First-principles data

| Formula | Space group | measured | Theory | Result |
|---|---|---|---|---|
| ordered In0.5Ga0.5AlO3 | No. 8 | - | MACE-MPA-0 (machine-learned potential) | G_VRH 70.76 GPa; VRH-averaged elastic modulus E 183.4 GPa; maximum phonon frequency at Γ (simulation cell) 744.2 cm-1; ν (Hill average) 0.296; speed of sound (longitudinal, polycrystalline) 7.008 km s⁻¹; transverse sound velocity vt of the polycrystalline aggregate 3.772 km s⁻¹ |
| Al3AsP2 | No. 36 | - | PET-OMat-S (machine-learned potential) | G_VRH 44.26 GPa; VRH-averaged elastic modulus E 111.5 GPa; maximum phonon frequency at Γ (simulation cell) 427.0 cm-1; mixing enthalpy with respect to P63mc AlP and P63mc AlAs 1.026 meV/atom |
| Cd8S4TeSe3 | P3m1 | - | Stillinger-Weber (force field) | G_VRH 33.65 GPa; VRH-averaged elastic modulus E 84.00 GPa; single-crystal elastic constant C11 102.3 GPa; single-crystal elastic constant C12 34.52 GPa; single-crystal elastic constant C13 30.07 GPa; single-crystal elastic constant C33 106.8 GPa |
| intermetallic TiNbMn4 | No. 186 | - | PET-OMat-S (machine-learned potential) | G_VRH 55.73 GPa; VRH-averaged elastic modulus E 151.9 GPa; single-crystal elastic constant C11 267.7 GPa; single-crystal elastic constant C12 154.4 GPa; single-crystal elastic constant C13 138.3 GPa; single-crystal elastic constant C33 266.8 GPa |
| TaSiC2 | No. 186 | - | MACE-MPA-0 (machine-learned potential) | G_VRH 55.70 GPa; VRH-averaged elastic modulus E 150.0 GPa; single-crystal elastic constant C11 267.5 GPa; single-crystal elastic constant C12 115.3 GPa; single-crystal elastic constant C13 117.5 GPa; single-crystal elastic constant C33 234.2 GPa |
| ordered ZnS0.75Se0.125Te0.125 | No. 8 | - | SevenNet-l3i5+D3(BJ) (machine-learned potential) | G_VRH 23.90 GPa; VRH-averaged elastic modulus E 64.31 GPa; ν (Hill average) 0.345; speed of sound (longitudinal, polycrystalline) 4.707 km s⁻¹; transverse sound velocity vt of the polycrystalline aggregate 2.288 km s⁻¹; elastic Debye temperature θD 277.6 K |
| LiFe6SiGe3 | R3m | - | PET-OMat-S (machine-learned potential) | G_VRH 62.19 GPa; VRH-averaged elastic modulus E 161.0 GPa; maximum phonon frequency at Γ (simulation cell) 452.9 cm-1; mixing enthalpy with respect to R-3m LiFe6Ge4 and R-3m LiFe6Si4 1.773 meV/atom |
| GaAl5AsP5 | Cm | - | PET-OMat-S (machine-learned potential) | G_VRH 27.75 GPa; VRH-averaged elastic modulus E 74.61 GPa; maximum phonon frequency at Γ (simulation cell) 364.5 cm-1; mixing enthalpy with respect to C2/m GaAl5As6 and C2/m GaAl5P6 5.647 meV/atom |
| ordered MoS0.25Se0.25Te1.5 | No. 6 | - | LDA | G_VRH 33.43 GPa; VRH-averaged elastic modulus E 80.58 GPa; ν (Hill average) 0.205 |
| Fe5Co4Ni | P4/mmm | - | PET-OMat-S (machine-learned potential) | G_VRH 54.18 GPa; VRH-averaged elastic modulus E 146.8 GPa; single-crystal elastic constant C11 191.3 GPa; single-crystal elastic constant C12 161.2 GPa; single-crystal elastic constant C13 156.0 GPa; single-crystal elastic constant C33 185.7 GPa |
| AuCuSn2 | P-3m1 | - | PET-OMAD-S (machine-learned potential) | G_VRH 28.25 GPa; VRH-averaged elastic modulus E 76.31 GPa; single-crystal elastic constant C11 111.0 GPa; single-crystal elastic constant C12 72.60 GPa; single-crystal elastic constant C13 62.52 GPa; single-crystal elastic constant C33 151.8 GPa |
| In4AlP3As2 | R3m | - | PET-OMat-S (machine-learned potential) | G_VRH 30.26 GPa; VRH-averaged elastic modulus E 77.12 GPa; single-crystal elastic constant C11 102.0 GPa; single-crystal elastic constant C12 36.50 GPa; single-crystal elastic constant C13 30.49 GPa; single-crystal elastic constant C33 113.5 GPa |
| SiC3 | No. 44 | - | r²SCAN | G_VRH 278.1 GPa; VRH-averaged elastic modulus E 631.4 GPa; ΔE_mix vs. P63/mmc Si and P63/mmc C 308.6 meV/atom; ν (Hill average) 0.135; Vickers hardness HV from an empirical formula 41.99 GPa; speed of sound (longitudinal, polycrystalline) 14.16 km s⁻¹ |
| nickel indium bismuth antimonide (Ni6In2BiSb) | No. 25 | - | SevenNet-l3i5 (machine-learned potential) | G_VRH 21.83 GPa; VRH-averaged elastic modulus E 61.44 GPa; ν (Hill average) 0.407; speed of sound (longitudinal, polycrystalline) 3.874 km s⁻¹; transverse sound velocity vt of the polycrystalline aggregate 1.531 km s⁻¹; elastic Debye temperature θD 203.8 K |
| ordered Na0.75Li0.25NbO3 | No. 146 | - | SevenNet-l3i5 (machine-learned potential) | G_VRH 34.10 GPa; VRH-averaged elastic modulus E 89.00 GPa; maximum phonon frequency at Γ (simulation cell) 761.9 cm-1; mixing enthalpy with respect to R-3 LiNbO3 and R-3 NaNbO3 4.744 meV/atom; ν (Hill average) 0.305; speed of sound (longitudinal, polycrystalline) 5.459 km s⁻¹ |
| ZrSnS2Se2 | Pm | - | PET-OMat-S+D3(BJ) (machine-learned potential) | G_VRH 19.41 GPa; VRH-averaged elastic modulus E 49.51 GPa; ν (Hill average) 0.275 |
| rhombohedral As | - | Young's modulus = 75.8 GPa, C11 = 123.6 GPa (295 K, quoted from Pace et al.), C12 = 19.7 GPa (α-As), C13 = 64.3 GPa (trigonal, single crystal, 298 K), C33 = 58.7 GPa (single crystal, ultrasonic pulse echo) | LDA | G_VRH 46.85 GPa; VRH-averaged elastic modulus E 113.1 GPa; single-crystal elastic constant C11 162.8 GPa; single-crystal elastic constant C12 44.11 GPa; single-crystal elastic constant C13 35.56 GPa; single-crystal elastic constant C33 71.28 GPa |
| Na2TaNbO6 | Fm-3m | - | MACE-MPA-0+D3(BJ) (machine-learned potential) | G_VRH 101.0 GPa; VRH-averaged elastic modulus E 256.9 GPa; single-crystal elastic constant C11 412.5 GPa; single-crystal elastic constant C12 76.01 GPa; single-crystal elastic constant C44 70.81 GPa; maximum phonon frequency at Γ (simulation cell) 955.4 cm-1 |
| In3PAsSb | No. 8 | - | PET-MAD-S 1.6 (machine-learned potential) | G_VRH 24.39 GPa; VRH-averaged elastic modulus E 63.51 GPa; ν (Hill average) 0.302; Vickers hardness HV from an empirical formula 3.682 GPa; speed of sound (longitudinal, polycrystalline) 4.000 km s⁻¹; transverse sound velocity vt of the polycrystalline aggregate 2.129 km s⁻¹ |
| SnPbSi3Ge5 | No. 1 | - | PET-MAD-S 1.6 (machine-learned potential) | G_VRH 37.61 GPa; VRH-averaged elastic modulus E 94.11 GPa; maximum phonon frequency at Γ (simulation cell) 383.6 cm-1; mixing enthalpy with respect to C2 Sn2Si3Ge5 and C2 Pb2Si3Ge5 0.087 meV/atom; ν (Hill average) 0.251; speed of sound (longitudinal, polycrystalline) 4.646 km s⁻¹ |
| MgGeO3 | No. 155 | - | SevenNet-0 (machine-learned potential) | G_VRH 86.24 GPa; VRH-averaged elastic modulus E 220.7 GPa; single-crystal elastic constant C11 291.1 GPa; single-crystal elastic constant C12 130.5 GPa; single-crystal elastic constant C13 90.80 GPa; single-crystal elastic constant C33 296.4 GPa |
| ordered Al0.75Ga0.25Te0.75Se0.25 | No. 71 | - | SevenNet-l3i5 (machine-learned potential) | G_VRH 29.88 GPa; VRH-averaged elastic modulus E 72.88 GPa; maximum phonon frequency at Γ (simulation cell) 273.0 cm-1; ν (Hill average) 0.220; speed of sound (longitudinal, polycrystalline) 3.968 km s⁻¹; transverse sound velocity vt of the polycrystalline aggregate 2.378 km s⁻¹ |
| Zr3ScB2C4 | No. 38 | - | PET-OMAD-S (machine-learned potential) | G_VRH 96.03 GPa; VRH-averaged elastic modulus E 243.6 GPa; maximum phonon frequency at Γ (simulation cell) 1255 cm-1; mixing enthalpy with respect to I4/mmm Sc2BC2 and I4/mmm Zr2BC2 -9.410 meV/atom; ν (Hill average) 0.268; speed of sound (longitudinal, polycrystalline) 7.383 km s⁻¹ |
| SnSi2S5O | No. 1 | - | MACE-MPA-0 (machine-learned potential) | G_VRH 15.94 GPa; VRH-averaged elastic modulus E 40.41 GPa; maximum phonon frequency at Γ (simulation cell) 881.2 cm-1; mixing enthalpy with respect to C2 SnSi2O6 and C2 SnSi2S6 18.34 meV/atom; ν (Hill average) 0.268; speed of sound (longitudinal, polycrystalline) 4.245 km s⁻¹ |
| ordered Sc0.6In0.4N | No. 12 | - | PBEsol | G_VRH 125.4 GPa; VRH-averaged elastic modulus E 311.8 GPa |
| TiHfCN | P4/mmm | - | PET-MAD-S 1.6 (machine-learned potential) | G_VRH 173.7 GPa; VRH-averaged elastic modulus E 415.5 GPa; single-crystal elastic constant C11 458.2 GPa; single-crystal elastic constant C12 174.5 GPa; single-crystal elastic constant C13 70.92 GPa; single-crystal elastic constant C33 504.8 GPa |
| rock salt NaF | - | shear modulus = 30.7 GPa, Young's modulus = 76 GPa, C11 = 96 GPa (single crystal, 298 K, adiabatic), C12 = 22.9 GPa (4.2 K), C44 = 28.22 GPa (NaCl type, single crystal, 300 K, adiabatic), Poisson's ratio = 0.234 (298.15 K) | PBE | G_VRH 29.37 GPa; VRH-averaged elastic modulus E 72.55 GPa; single-crystal elastic constant C11 90.90 GPa; single-crystal elastic constant C12 22.96 GPa; single-crystal elastic constant C44 26.65 GPa; ν (Hill average) 0.235 |
| ordered Si0.875Ge0.125 | No. 215 | - | PBE | G_VRH 60.32 GPa; VRH-averaged elastic modulus E 146.4 GPa; ΔE_mix vs. Fd-3m Si and Fd-3m Ge 9.554 meV/atom; ν (Hill average) 0.214; Vickers hardness HV from an empirical formula 9.108 GPa; speed of sound (longitudinal, polycrystalline) 7.869 km s⁻¹ |
| titanium molybdenum nitride (TiMoN) | No. 74 | - | SevenNet-l3i5 (machine-learned potential) | G_VRH 88.66 GPa; VRH-averaged elastic modulus E 235.5 GPa; ν (Hill average) 0.328; speed of sound (longitudinal, polycrystalline) 6.941 km s⁻¹; transverse sound velocity vt of the polycrystalline aggregate 3.511 km s⁻¹; elastic Debye temperature θD 509.8 K |
| Al5PSb4 | Imm2 | - | PET-OMat-S (machine-learned potential) | G_VRH 30.78 GPa; VRH-averaged elastic modulus E 77.39 GPa; maximum phonon frequency at Γ (simulation cell) 395.0 cm-1; ν (Hill average) 0.257; Vickers hardness HV from an empirical formula 4.648 GPa; speed of sound (longitudinal, polycrystalline) 4.936 km s⁻¹ |
| rock-salt PbTe | Fm-3m | shear modulus = 22 GPa (cubic, polycrystal, 293 K, isotropic average from single-crystal data), Young's modulus = 54.1 GPa (rock salt, ultrasonic sound velocity), C11 = 107.95 GPa (altaite, 298 K), C12 = 7.64 GPa (single crystal, 303.2 K), C44 = 13.2 GPa (300 K), Poisson's ratio = 0.28 (300 K, ultrasonic pulse-echo) | PBEsol | G_VRH 27.12 GPa; VRH-averaged elastic modulus E 67.76 GPa; single-crystal elastic constant C11 125.6 GPa; single-crystal elastic constant C12 4.71 GPa; single-crystal elastic constant C44 14.79 GPa; ν (Hill average) 0.249 |
| indium aluminum gallium nitride (In2AlGa3N6) | No. 8 | - | PET-OMAD-S (machine-learned potential) | G_VRH 80.28 GPa; VRH-averaged elastic modulus E 206.8 GPa; maximum phonon frequency at Γ (simulation cell) 673.3 cm-1; mixing enthalpy with respect to Cm InAl2N3 and Cm InGa2N3 2.427 meV/atom; ν (Hill average) 0.288; Vickers hardness HV from an empirical formula 12.12 GPa |